{"compound": "SnNi2La2", "space_group": "Immm, no. 71", "system": "constrained to the La2Pd2Sn lattice", "method": "HSE06 hybrid DFT", "calculated bandgap energy [eV]": 0.00}
{"compound": "AlBr2", "space_group": "C2/m, no. 12", "method": "HSE06+D3", "calculated bandgap energy [eV]": 3.68}
{"compound": "SiHF3 (trifluorosilane)", "space_group": "Cmc2_1, no. 36", "system": "at a pressure of 1.5 GPa", "method": "DD-r²SCANH", "calculated bandgap energy [eV]": 13.94}
{"compound": "Zn2SSe", "space_group": "R3m, no. 160", "system": "ε_biax = +2% in the (0001) plane, all other strains zero", "method": "GGA-PBEsol", "calculated bandgap energy [eV]": 1.32}
{"compound": "Al3NiCoIrZr3", "space_group": "P-6, no. 174", "method": "SOGGA", "calculated bandgap energy [eV]": 0.00}
{"compound": "AlB2N3", "space_group": "Cm, no. 8", "system": "uniaxial strain ∥ [100]: -2%", "method": "PBE0", "calculated bandgap energy [eV]": 4.71}
{"compound": "Bi2Mg2Sr", "space_group": "Fmmm, no. 69", "method": "Hartree-Fock", "calculated bandgap energy [eV]": 4.75}
{"compound": "Na2La4Ta2S11O", "space_group": "P1", "system": "at 6 GPa", "method": "HSE06 hybrid DFT", "calculated bandgap energy [eV]": 2.04}
{"compound": "SiO2", "space_group": "C2", "system": "-0.8% biaxial strain in the (010) plane", "method": "GW (G0W0 from HSE06)", "calculated bandgap energy [eV]": 9.25, "observed": "unstrained SiO2 (quartz, P3121): band gap 9.0 eV (approximate)"}
{"compound": "MgCdO2", "space_group": "R-3m", "system": "+1.6% biaxial strain in the (0001) plane", "method": "r2SCAN meta-GGA", "calculated bandgap energy [eV]": 1.89}
{"compound": "Ga3CuP2Se2", "space_group": "P-4m2, no. 115", "method": "WC", "calculated bandgap energy [eV]": 0.33}
{"compound": "Cs2Sr2PBi", "space_group": "P4mm, no. 99", "system": "+1.5% isotropic strain within the (100) plane", "method": "mBEEF", "calculated bandgap energy [eV]": 1.39}
{"compound": "Cd2MgZn3S2Se4", "space_group": "P1", "method": "GGA-PBEsol", "calculated bandgap energy [eV]": 1.29}
{"compound": "Al4InP5", "space_group": "I-4, no. 82", "method": "r²SCAN0", "calculated bandgap energy [eV]": 3.20}
{"compound": "AlSc2GaN4", "space_group": "Cm, no. 8", "method": "rVV10", "calculated bandgap energy [eV]": 1.02}
{"compound": "Zn2Ge2P3Bi", "space_group": "C2, no. 5", "method": "HSE06 hybrid DFT", "calculated bandgap energy [eV]": 1.17}
{"compound": "Sc2Se3 (scandium(III) selenide)", "space_group": "Pnma, no. 62", "method": "TASK", "calculated bandgap energy [eV]": 0.81, "observed": "Sc2Se3 (Fddd): band gap 2.13 eV"}
{"compound": "GaFe3Si2", "space_group": "P6/mmm, no. 191", "system": "+0.8% isotropic strain within the (0001) plane", "method": "TM", "calculated bandgap energy [eV]": 0.00}
{"compound": "ScCuS2", "space_group": "I-42d, no. 122", "system": "[001], [110] shear strain component = +3.38%", "method": "HSE06 hybrid DFT", "calculated bandgap energy [eV]": 2.17, "observed": "unstrained ScCuS2 (P3m1): band gap 1.8 eV (optical absorption)"}
{"compound": "Cu2SiSe3", "space_group": "Imm2, no. 44", "system": "constrained to the Cu2SiS3 lattice", "method": "HISS", "calculated bandgap energy [eV]": 1.13}
{"compound": "Ga2SeS", "space_group": "R3m, no. 160", "method": "r²SCAN0", "calculated bandgap energy [eV]": 2.89}
{"compound": "LiBa2TiO6", "space_group": "Fm-3m", "method": "HSE06 hybrid DFT", "calculated bandgap energy [eV]": 0.00}
{"compound": "Rh2MoTi3", "space_group": "P4/mmm, no. 123", "system": "constrained to the Ti3MoCu2 lattice", "method": "HSE06 hybrid DFT", "calculated bandgap energy [eV]": 0.00}
{"compound": "CsCl-type PdMn", "system": "-2% isotropic strain within the (110) plane", "method": "r²SCAN+rVV10", "remark": "not the ground state", "calculated bandgap energy [eV]": 0.00, "observed": "unstrained PdMn (P4/mmm): band gap 0 eV (metallic, no gap)"}